First-principles data

Cu3PO4 (space group P-3m1)
functional: r2SCAN meta-GGA
calculated smallest direct gap: 1.12 eV

In2AlP3 (space group No. 119)
functional: r2SCAN meta-GGA
calculated smallest direct gap: 1.77 eV

AgMg3Cl8 (space group No. 12)
functional: r2SCAN+rVV10
calculated smallest direct gap: 0.51 eV

La4Ti3O12 (space group No. 148)
functional: r2SCAN meta-GGA
calculated smallest direct gap: 3.44 eV
experiment: optical gap = 3.9 eV (at an unstated temperature, from a diffuse-reflectance Tauc plot, on a powder)

In4GeS4 (space group No. 205)
functional: r2SCAN meta-GGA
calculated smallest direct gap: 1.62 eV

GaSnIBr4 (space group No. 12)
functional: r2SCAN+rVV10
calculated smallest direct gap: 2.97 eV
bandgap calculated with spin–orbit coupling (SOC): 2.88 eV

TcP3 (space group No. 62)
functional: r2SCAN meta-GGA
calculated smallest direct gap: 0.51 eV

monoclinic AlNbO4
functional: r2SCAN meta-GGA
calculated smallest direct gap: 4.27 eV

calcio-olivine (Ca2SiO4)
functional: r2SCAN meta-GGA
calculated smallest direct gap: 4.93 eV